{"compound": "monoclinic Ge₂SiN₄", "space_group": "P2₁/m", "method": "LDA", "calculated maximum bandgap in the neighbourhood of the Fermi energy [eV]": 2.948, "calculated HOMO-LUMO gap [eV]": 2.948}
{"compound": "rhombohedral indium copper oxide InCu₃O₂", "space_group": "R3̄m", "system": "neutral oxygen vacancy, 24-atom supercell, referenced to the pure elements", "method": "revPBE", "defect formation enthalpy ΔHf [eV]": 2.01}
{"compound": "(112̄0)-oriented hexagonal Y-Cd compound YCd₂ surface", "space_group": "P6/mmm", "system": "12.4 Å thick", "method": "GGA-PBE", "avg. NN distance rNN [Å]": 3.023, "slab thickness between the outermost nuclei [Å]": 10.22, "minimum nearest-neighbour distance [Å]": 2.808}
{"compound": "rhombohedral scandium nickel tin telluride Sc₂Ni₂SnTe", "space_group": "R3m", "method": "GGA-PBEsol", "lattice parameter a [Å]": 4.281, "cell length c [Å]": 20.96}
{"compound": "K2NaAlF6", "space_group": "Fm-3m", "system": "neutral F vacancy, 40-atom cell, from the pure elements", "method": "SevenNet-0+D3(BJ) (machine-learned potential)", "defect formation enthalpy ΔHf [eV]": 4.97}
{"compound": "(110)-oriented rock-salt NaBr surface", "space_group": "Fm3̄m", "system": "6.3 Å thick", "method": "GGA-PBEsol", "electron affinity [eV]": 2.31, "observed": "NaBr (Fm-3m): electron affinity 0.4 eV (experimental parameter quoted from the review by Poole et al.)"}
{"compound": "cubic silver copper iodide Ag₃CuI₄", "space_group": "P4̄3m", "method": "GGA-PBE", "volume [Å³/atom]": 34.1}
{"compound": "(100)-oriented orthorhombic Cs₃BrI₂ surface", "space_group": "Cmmm", "system": "12.6 Å thick", "method": "PW91", "remark": "doubtful: it includes the strain energy of another functional's geometry", "E_surf [J/m²]": 0.11}